Computed values

rSCAN run on α-Si₃N₄ (remark: doubtful: it includes the strain energy of another functional's geometry) finished: formation energy = -1.34 eV per atom [observed: formation enthalpy = -828.7 kJ/mol (powder, 298.15 K, fluorine combustion calorimetry)]
DFT (PBE) run on SrNi₂Ge₂ (space group #139), at 6 GPa finished: density of states within about 0.2 eV of the Fermi level = 0.653 states/eV per atom
PET-OMat-S (machine-learned potential) run on Sr3Zr3Co2Ni2 (space group Cm) finished: volume = 23.8 Å³ per atom
SevenNet-0 (machine-learned potential) run on Ag₄FCl₃ (space group #123) finished: volume = 20.9 Å³ per atom
r2SCAN+rVV10 run on NbMn2Al (space group Fm-3m), spins ferromagnetic finished: theoretical band gap = 0.00 eV
DFT-LDA run on MgAgSb (space group #216), +2.4% biaxial strain in the (001) plane, other dimensions held finished: density of states within about 0.2 eV of the Fermi level = 0.181 states/eV per atom, mean Fermi velocity = 7.177 10⁵ m/s
PBE+SOC run on SnSSe, two-dimensional crystal finished: ionization potential = 6.06 eV
DFT (PBEsol) run on Ga2AlInAsBi3 (space group Cm), +2% uniaxial strain along [010] finished: volume = 31.0 Å³ per atom
DFT (PBEsol) run on MoSe₂, two-dimensional crystal, +3% biaxial strain in its plane finished: energy relative to the unstrained cell = 22.61 meV/atom, mean in-plane stress, positive in tension = 3.845 N/m
DFT (PBEsol) run on YTaO₄ (space group #65) finished: hole mass (harmonic mean over directions) = 2.303 m_e, shear modulus (Hill average) = 80.06 GPa, Young's modulus (Hill average) = 210.1 GPa, Poisson's ratio (Hill average) = 0.312, longitudinal speed of sound in a polycrystal = 6.453 km/s [observed: YTaO4 (P2/c): Young's modulus = 182 GPa (film, nanoindentation)]
DFT (PBEsol) run on WCrAl₈ (space group #12) finished: net magnetic moment = 0.09 μB per atom
r2SCAN meta-GGA run on CoNiSn (space group P3m1) finished: theoretical band gap = 0.00 eV
HSE06@PBE run on hexagonal YAlO₃, -2.4% uniaxial strain along [1-100], other dimensions held finished: theoretical band gap = 5.57 eV
r2SCAN+rVV10 run on Ge2OF2 (space group C2/m), -0.5% biaxial strain in the (001) plane finished: theoretical smallest direct gap = 3.616 eV
MACE-MPA-0+D3(BJ) (machine-learned potential) run on GaAl₆P₇ (space group #8) finished: formation energy = -0.56 eV per atom
DFT (PBEsol) run on NbW₃Mo₂ (space group #38), +2.25% uniaxial strain along [010] (remark: doubtful: the k-mesh, or the interpolation on it, may be too coarse) finished: density of states within about 0.2 eV of the Fermi level = 0.445 states/eV per atom
DFT (PBE) run on ordered In₀.₅Ga₀.₂₅Al₀.₂₅N (space group #8), +2% uniaxial strain along [100] finished: volume = 13.6 Å³ per atom
r2SCAN meta-GGA run on ordered Si₀.₅Ge₀.₁₂₅Sn₀.₃₇₅ (space group #3), +3% uniaxial strain along [010] finished: density of states within about 0.2 eV of the Fermi level = 0.021 states/eV per atom, energy relative to the unstrained cell = 6.203 meV/atom, uniaxial stress, positive in tension = 2.696 GPa
DFT-LDA run on ordered Sn₀.₅Si₀.₅C (space group #160) finished: shear modulus (Hill average) = 122.4 GPa, Young's modulus (Hill average) = 296.4 GPa, elastic constant C11 = 350.8 GPa, elastic constant C12 = 87.87 GPa, elastic constant C13 = 64.33 GPa
DFT (PBEsol) run on HfSiO4 (space group C2) finished: lattice constant a = 5.843 Å, lattice constant b = 10.12 Å, lattice constant c = 9.469 Å, density = 3.210 g/cm³, mean distance to the nearest neighbour = 1.707 Å, β of the conventional cell = 90.00 ° [observed: HfSiO4 (hafnon, zircon type, I41/amd): density = 7 g/cm³]
PBE+U run on spinel MnNi₂O₄ finished: formation energy = -1.38 eV per atom
DFT-LDA run on alpha-SnO (space group #129), +2% biaxial strain in the (001) plane finished: lowest optical phonon at the zone centre (negative if imaginary) = 109.0 cm⁻¹
DFT (PBEsol) run on CsCoCl3 (space group R-3m), on the lattice of CsMnCl3 finished: theoretical band gap = 0.00 eV
DFT (PBE) run on ordered In₀.₅Ga₀.₅P₀.₅Sb₀.₅ (space group #25), -2.4% biaxial strain in the (001) plane finished: longest distance from In to its first shell of neighbours = 2.787 Å, strain normal to the (001) plane = 2.211 %